DFT results

HSE06@PBE run on InGaN2 (space group R3m), (11-20) surface, 8.5 Å film finished: calculated lowest direct band-gap energy E_dir = 1.450 eV [experiment: In0.5Ga0.5N (alloy, wurtzite, P63mc): band gap 1.75 eV (film, 295 K, optical absorption)]
DFT-PBE run on Mg4ZnO5 (space group C2/m) (remark: doubtful: it includes the strain energy of another functional's geometry) finished: formation enthalpy = -2.47 eV/atom
DFT-PBEsol run on BaSrHf2O6 (space group I-42m) finished: Hill-averaged shear modulus GH = 101.1 GPa, VRH Young's modulus = 251.3 GPa, elastic modulus C11 = 272.7 GPa, elastic modulus C12 = 91.63 GPa, elastic modulus C13 = 97.18 GPa
MACE-MPA-0 (machine-learned potential) run on MgZn3O4 (space group Amm2) finished: V/N = 12.9 A^3/atom
DFT-PBE run on argutite (GeO2), (001) face, thickness t = 8.7 Å finished: calculated band gap Eg = 0.46 eV [experiment: bulk GeO2 (rutile, P42/mnm): band gap 4.6 eV (single crystal, spectroscopic ellipsometry)]
optB88-vdW run on W3GeSi5 (space group Fmm2), (010) face, thickness t = 20.5 Å finished: electronic DOS in a window of about ±0.2 eV centered on the Fermi energy = 0.374 states/eV per atom
DFT-PBE run on IrWO5 (space group Amm2) finished: formation enthalpy = -1.38 eV/atom
PBE+D3(BJ) run on TiSSe (space group P3m1), atomically thin sheet, 2 layers thick finished: electronic DOS in a window of about ±0.2 eV centered on the Fermi energy = 0.239 states/eV per atom
DFT-PBE run on NbVO5 (space group Cm), (010) face, thickness t = 3.7 Å (remark: doubtful: it includes the strain energy of another functional's geometry) finished: surface energy γ = 0.41 J/m2
hybrid DFT (HSE06) run on InAl2GaO6 (space group R3) finished: calculated band gap Eg = 4.60 eV
DFT (r2SCAN) run on α-quartz BeF2 (space group P3_121) finished: formation enthalpy = -3.51 eV/atom [experiment: formation enthalpy -1027 kJ/mol (298 K, Kubaschewski thermochemical tables)]
DFT-PBEsol run on BaSrTi2O6 (space group Fm-3m) finished: V/N = 12.2 A^3/atom
DFT-PBE run on Si3Ge3N8 (space group R3) finished: calculated largest eigenvalue gap in the neighborhood of the Fermi level = 3.113 eV, calculated HOMO-LUMO gap = 3.113 eV
DFT (r2SCAN) run on InAlP2 (space group P3m1), (11-20) face, thickness t = 14.0 Å finished: CBM depth below vacuum = 3.91 eV
PET-OMat-S (machine-learned potential) run on CsKTe3 (space group Cmc2_1), (110) face, thickness t = 13.9 Å finished: surface energy γ = 0.12 J/m2
DFT-PBE run on NaLuO2 (space group I4_1/amd), (001) face, thickness t = 5.0 Å finished: surface energy γ = 0.86 J/m2
DFT-PBEsol run on TiMoN2 (space group Pmm2), neutral Ti-site vacancy (V_Ti), 32-atom host supercell finished: electronic DOS in a window of about ±0.4 eV centered on the Fermi energy = 0.269 states/eV per atom
PBE0 run on PbAs2O6 (space group P-31m) finished: calculated band gap Eg = 4.10 eV
DFT-PBE run on TiVSi4 (space group Amm2), W substituting for V, 1 in 6 finished: electronic DOS in a window of about ±0.4 eV centered on the Fermi energy = 0.516 states/eV per atom
DFT-PBE run on PtNiGe2 (space group Pmc2_1) finished: formation enthalpy = -0.39 eV/atom
HSEsol run on AgCuCl2 (space group P3m1), (11-20) face, thickness t = 7.9 Å finished: CBM depth below vacuum = 3.82 eV
DFT (r2SCAN) run on TaNbN2 (space group Pmm2), (010) face, thickness t = 13.2 Å finished: surface energy γ = 3.32 J/m2
PET-OMat-S+D3(BJ) (machine-learned potential) run on YGaAlN3 (space group Cc) finished: formation enthalpy = -1.26 eV/atom
DFT-PBEsol run on Nb2W2Mo (space group C2/m), (100) face, thickness t = 6.5 Å finished: calculated band gap Eg = 0.00 eV
DFT (LDA) run on Ge4SSe2Te (space group Pm) finished: Hill-averaged shear modulus GH = 24.53 GPa, VRH Young's modulus = 62.22 GPa, VRH Poisson's ratio = 0.268
RPBE run on Y2BiO2 (space group I4/mmm) finished: electronic DOS in a window of about ±0.4 eV centered on the Fermi energy = 0.126 states/eV per atom
PET-MAD-S 1.6 (machine-learned potential) run on GeSb2Se4 (space group R3m) (remark: doubtful: it includes the strain energy of another functional's geometry) finished: formation enthalpy = -0.21 eV/atom
HSEsol run on SnSiO4 (space group P-42_1m) finished: calculated largest eigenvalue gap in the neighborhood of the Fermi level = 4.062 eV, calculated HOMO-LUMO gap = 4.062 eV
DFT-PBE run on Mo3Al (space group Immm), (010) face, thickness t = 8.8 Å finished: work function φ = 4.71 eV
DFT-PBE run on Mg2GeSiN4 (space group Pc) finished: V/N = 11.4 A^3/atom
r2SCAN+D4 run on Sb2S3 (space group R-3m), sheet, 2 layers finished: CBM depth below vacuum = 5.01 eV
DFT-PBE run on HfWC (space group P3m1) finished: V/N = 14.1 A^3/atom